With r2SCAN meta-GGA, we obtain for hexagonal HfFeGe [P-62m, hexagonal] a density of states within about 0.2 eV of the Fermi level of 0.567 states/eV per atom. With HSE06 hybrid DFT, we obtain for tetragonal ordered CsPbCl1.5Br1.5 [P-4m2, tetragonal] (under 2 GPa pressure) a calculated band gap of 2.0 eV. As measured, CsPbCl1.5Br1.5 (alloy, Pnma) at ambient pressure has a band gap of 2.6 eV (diffuse reflectance).